DFT results

cubic TlI by r²SCAN+D3 => volume 37.1 Å³ per atom [experiment: volume = 36.99 Å³/atom (diffraction)]
B2 Nd3 Ni13 (P6/mmm) by revTPSS => volume 12.7 Å³ per atom [experiment: volume = 13.14 Å³/atom (diffraction)]